Computed values

Compound  Space group  Case  Method  Remark  Result  expt.
D03 GaMn3  Fm-3m  lattice fixed to that of Ru3Ga  r²SCAN  -  calculated VBM–CBM gap 0.00 eV  unstrained GaMn3 (tetragonal DO22, I4/mmm): band gap 0 eV (a metal, no gap)
Hf2Ti3C2N3  I4/mmm  -  LAK  -  cell volume per atom 11.0 Å^3/atom  -
Ga4Mo  Immm  at 2 GPa  AM05  -  calculated VBM–CBM gap 0.00 eV  -
MoSnSe3Te  P3m1  -  PBE+D3(BJ)  -  formation energy per atom -0.29 eV atom⁻¹  -
Al3AsSb2  Imm2  (001) plane strained biaxially by -2%  GGA-PBE  -  energy relative to the unstrained structure 6.318 meV per atom; half-trace of the in-plane stress tensor (compression negative) -1.836 GPa  -
Cs2Ge2Br3I3  Cm  -1.2% biaxial strain in the (001) plane  GGA-PBEsol  -  conduction-band effective mass 0.15 m₀  -
Ge3C  P2/m  +2.4% biaxial strain in the (001) plane, other dimensions held  r²SCAN  -  mean nearest-neighbour distance 2.044 Å; minimum first-shell distance around C 1.498 Å; d_max from C to its first coordination shell 1.498 Å  -
Hf2W  Fmmm  on the lattice of Nb2W  GGA-PBEsol  -  mean nearest-neighbour distance 2.716 Å; Hf-site bond length averaged over the 14 nearest neighbours 3.001 Å  -
FeSb2 (iron diantimonide)  Pnnm  Pnnm starting model  LDA  doubtful: it includes the strain energy of another functional's geometry  formation energy per atom -0.02 eV atom⁻¹  formation enthalpy -15.1 kJ/mol (298 K)
HfGeO4 (hafnium germanate)  P-4m2  lattice fixed to that of HfSnO4  GGA-PBE  -  directionally averaged hole effective mass (harmonic mean) 1.633 m₀  -
Cd2PbS3  Cc  ordered, space group P1  HSE  -  calculated VBM–CBM gap 2.65 eV  -
BeLiAs  P4/nmm  -  r²SCAN+D3(BJ)  -  cell volume per atom 14.0 Å^3/atom  volume 14.57 Å³/atom (diffraction)
3R-MoSSe  R3m  at 4 GPa  GFN1-xTB (tight binding)  -  cell volume per atom 17.5 Å^3/atom  -
ZnHgCd2S4  P3m1  -  GGA-PBE  -  min. optical phonon freq. at Γ (imag. as negative) 27.19 cm⁻¹  -
TiSiC2  P-4m2  -  GGA-PBE  without LO-TO splitting  highest-frequency Γ mode without LO–TO splitting 752 cm⁻¹  -
Pt7Ge2Si2  P3m1  on the lattice of Co7Ge2Si2  vdW-DF2  -  electronic density of states near the Fermi level (within about 0.4 eV) 0.248 states/eV per atom  -
Al5Pt3Co2  Cmmm  -  rev-vdW-DF2  -  magnetic moment 0.12 μB/atom  -
Ni2SrSi2O8  P-3m1  -  PBE+U  -  magnetic moment 0.00 μB/atom  -
Sn3GeSi6  R3m  -  PET-MAD-S 1.6 (machine-learned potential)  -  shear modulus (VRH average) 36.68 GPa; Young's modulus (Voigt–Reuss–Hill average) 92.96 GPa; elastic stiffness constant C11 118.6 GPa; elastic stiffness constant C12 42.82 GPa; elastic stiffness constant C13 35.37 GPa; elastic stiffness constant C33 135.1 GPa  -
C (carbon)  -  two-dimensional crystal, uniaxially strained by +3% along a shortest lattice vector, transverse dimensions unchanged  GGA-PBE  -  mean nearest-neighbour distance 1.429 Å; thickness between the outermost atoms 0.000 Å; minimum first-shell distance around C 1.429 Å; d_max from C to its first coordination shell 1.453 Å  -
VInCd2O6  C2/m  -  MACE-MPA-0 (machine-learned potential)  -  shear modulus (VRH average) 64.06 GPa; Young's modulus (Voigt–Reuss–Hill average) 169.6 GPa; isotropic Poisson ratio (VRH) 0.324; aggregate compressional wave velocity V_P 6.083 km/s; speed of sound (shear waves, polycrystal) 3.105 km/s; elastic Debye temperature θ_D 450.4 K  -
Ga2AlAs3  Imm2  -2% biaxial strain in the (001) plane  PBE0@PBE  -  calculated minimum direct band gap 2.442 eV  -
AsSbSeTe2  -  sheet  MACE-MPA-0+D3(BJ) (machine-learned potential)  -  formation energy per atom -0.02 eV atom⁻¹  -
2H-tungsten(IV) selenide  P6_3/mmc  -  GFN1-xTB (tight binding)  -  elastic stiffness constant C13 11.90 GPa; elastic stiffness constant C33 77.22 GPa; elastic stiffness constant C44 17.50 GPa; isotropic Poisson ratio (VRH) 0.207  WSe2 (2H, P63/mmc): C33 52.1 GPa (few layers, 300 K, Raman spectroscopy with linear chain analysis), C44 18.6 GPa (few layers, 300 K, Raman spectroscopy with linear chain analysis)